DFT results

[SevenNet-l3i5+D3(BJ) (machine-learned potential)] rhombohedral Ta₂LiKO₆ in R3, rhombohedral, P = 1.5 GPa: cell volume per atom = 12.2 Å³ per atom
[rev-vdW-DF2] monoclinic ordered PbSe₀.₆Te₀.₄ in C2/m, monoclinic, -1.6% (0001) biaxial strain: cell volume per atom = 32.2 Å³ per atom
[PBE+D3(BJ)] Cd2SnZnO4 in Amm2, at 4 GPa: cell volume per atom = 13.3 Å³ per atom
[PET-OMAD-S (machine-learned potential)] cubic TlMgH₃ in Pm3̄m, cubic, +2% (110) biaxial strain: cell volume per atom = 12.9 Å³ per atom
[PBE] InLiO in C2/m, at 8 GPa: cell volume per atom = 14.9 Å³ per atom
[PET-OMAD-S+D3(BJ) (machine-learned potential)] rhombohedral ordered CoGe₀.₂₅Si₀.₇₅ in R3, rhombohedral, P = 6 GPa: cell volume per atom = 10.3 Å³ per atom
[revPBE] B2 RuAl in Pm-3m: cell volume per atom = 13.7 Å³ per atom; vs lab value: volume 13.39 Å³/atom (diffraction)
[PBE] cubic calcium magnesium oxide in Fd3̄m, cubic: cell volume per atom = 11.8 Å³ per atom
[GFN1-xTB (tight binding)] hexagonal indium nitride in P6₃/mmc, hexagonal: cell volume per atom = 15.2 Å³ per atom; vs lab value: InN (P63mc): volume 15.39 Å³/atom (diffraction)
[LDA] B2 RhAl: cell volume per atom = 12.9 Å³ per atom
[PBE+U] rhombohedral Fe₅TiO₈ in R3̄m, rhombohedral: cell volume per atom = 11.3 Å³ per atom
[PBE] trigonal SnMnSrBaO₆ in P3m1, trigonal: cell volume per atom = 15.3 Å³ per atom
[PBEsol] θ-tantalum nitride: cell volume per atom = 10.6 Å³ per atom; vs lab value: volume 10.78 Å³/atom (diffraction)
[PBE] cubic thallium fluoride in Fm3̄m, cubic: cell volume per atom = 23.2 Å³ per atom; vs lab value: TlF (Pma2): volume 20.52 Å³/atom (diffraction)
[PET-OMat-S (machine-learned potential)] trigonal Al₂Cr₃Ti₃C₄ in P3m1, trigonal: cell volume per atom = 11.5 Å³ per atom
[SevenNet-0 (machine-learned potential)] rock-salt indium phosphide: cell volume per atom = 21.2 Å³ per atom; vs lab value: InP (F-43m): volume 25.27 Å³/atom (diffraction)
[PET-OMAD-S (machine-learned potential)] monoclinic Co₃PtPd₂O₆ in C2/m, monoclinic, +1.5% (010) biaxial strain: cell volume per atom = 10.2 Å³ per atom
[PET-OMat-S (machine-learned potential)] rhombohedral Al₇Pt in R3̄m, rhombohedral: cell volume per atom = 16.2 Å³ per atom
[PET-OMat-S (machine-learned potential)] monoclinic RhRu₂ in C2/c, monoclinic, +1.2% uniaxial deformation along [001]: cell volume per atom = 13.9 Å³ per atom
[rev-vdW-DF2] monoclinic ordered SnS₀.₂₅Se₀.₇₅ in Pm, monoclinic, +1% uniaxial deformation along [001]: cell volume per atom = 26.9 Å³ per atom
[PBEsol] tetragonal Co₂BaAs₂ in I4/mmm, tetragonal, P = 20 GPa: cell volume per atom = 15.9 Å³ per atom
[PET-OMAD-S (machine-learned potential)] monoclinic GeSi₂O₆ in C2, monoclinic, -1.5% uniaxial deformation along [001]: cell volume per atom = 13.0 Å³ per atom
[PET-OMat-S (machine-learned potential)] cubic magnesium telluride in Fm3̄m, cubic, starting from the halite prototype: cell volume per atom = 26.6 Å³ per atom; vs lab value: MgTe (P63mc): volume 33.00 Å³/atom (diffraction)
[PBEsol] orthorhombic ordered Ti₀.₂₅Hf₀.₇₅O₂ in Cmmm, orthorhombic: cell volume per atom = 11.8 Å³ per atom
[PET-OMat-S (machine-learned potential)] FeB-type titanium monosilicide in Pnma, orthorhombic, P = 2.5 GPa: cell volume per atom = 14.7 Å³ per atom
[PET-MAD-S 1.6+D3(BJ) (machine-learned potential)] tetragonal cadmium chloride in P4̄m2, tetragonal: cell volume per atom = 27.8 Å³ per atom; vs lab value: CdCl2 (R-3m): volume 24.94 Å³/atom (diffraction)
[PBE] rhombohedral GaAgNi₈Zr₂ in R3m, rhombohedral, -1% (0001) biaxial strain: cell volume per atom = 13.1 Å³ per atom
[PBEsol] HfZr3Se8 in P4/mmm: cell volume per atom = 22.9 Å³ per atom
[WC] orthorhombic ordered Ga₀.₂₅Al₀.₇₅N in Pmm2, orthorhombic: cell volume per atom = 10.3 Å³ per atom
[optB88-vdW] tetragonal copper(I) iodide in P4/nmm, tetragonal: cell volume per atom = 26.9 Å³ per atom; vs lab value: CuI (F-43m): volume 27.74 Å³/atom (diffraction)
[PBE+D4] AlSb in Pa-3: cell volume per atom = 26.4 Å³ per atom; vs lab value: AlSb (F-43m): volume 28.86 Å³/atom (diffraction)
[PBE] rhombohedral Ga₄Ni₃Pt in R3, rhombohedral: cell volume per atom = 13.5 Å³ per atom